| formula | space group | system | expt. | method | remark | volume [Å³/atom] |
|---|---|---|---|---|---|---|
| LiPd$_{2}$Zn | Fm$\bar{3}$m | - | - | MACE-MPA-0 (machine-learned potential) | - | 14.0 |
| ordered TaPtAl$_{0.5}$In$_{0.5}$ | P$\bar{4}$m2 | - | - | DFT (LDA) | - | 18.5 |
| CsRbNiCl5 | Imm2 | - | - | DFT-r2SCAN | - | 31.3 |
| SiO$_{2}$ | P2$_{1}$ | - | SiO2 (P3121): volume = 12.58 Å³/atom (diffraction) | PET-OMAD-S (machine-learned potential) | - | 15.3 |
| In$_{3}$Y$_{3}$RhCuZn | P$\bar{6}$2c | - | - | DFT-r2SCAN | - | 21.4 |
| Mg2MnWO6 | P2_1/c, No. 14 | non-spin-polarized | - | DFT-PBEsol | - | 9.7 |
| CaSbO$_{3}$ | R$\bar{3}$ | - | - | vdW-DF2 | - | 15.3 |
| Ga6As5Sb | Pm | - | - | DFT-PBEsol | - | 23.9 |
| PdTe | Fm$\bar{3}$m | - | PdTe (P63/mmc): volume = 21.17 Å³/atom (diffraction) | DFT (LDA) | - | 20.2 |
| CH$_{3}$Cl | Cmc2$_{1}$ | under an applied pressure of 1.5 GPa | - | HSE06+D3 | - | 10.7 |
| quaternary Heusler MnRhCoSn | - | - | - | DFT-PBEsol | - | 14.0 |
| ordered CdGe$_{0.5}$Si$_{0.5}$As$_{2}$ | P1 | - | - | DFT-r2SCAN | doubtful: two programs disagree under PBEsol | 25.1 |
| Sr$_{2}$AgGa | R3m | - | - | PET-OMat-S (machine-learned potential) | - | 36.1 |
| graphite (C) | P63/mmc | - | volume = 8.82 Å³/atom (diffraction) | GFN1-xTB (tight binding) | - | 8.5 |
| C$_{20}$H$_{14}$F$_{4}$O$_{4}$ | P$\bar{1}$ | under an applied pressure of 2 GPa | C20H14F4O4 (P-1) at ambient pressure: volume = 10.56 Å³/atom (203 K, diffraction) | HSE06+D3(BJ) | - | 8.9 |
| Cs$_{3}$Tl$_{2}$GaO$_{6}$ | C2/m | biaxially strained by +0.75% in the (010) plane | - | DFT-HSE06 | - | 17.0 |